Calculated properties

CeNi4Cd (F-43m, No. 216), -1.5% uniaxial strain parallel to [001]
functional: GGA-PBE
calculated band gap: 0.00 eV

alpha-BiBO (C2, No. 5), [001] axis strained by -2.4%, remaining dimensions unchanged
functional: HSE
calculated band gap: 5.28 eV
expt.: unstrained BiB3O6 (C2): band gap 4.55 eV (single crystal)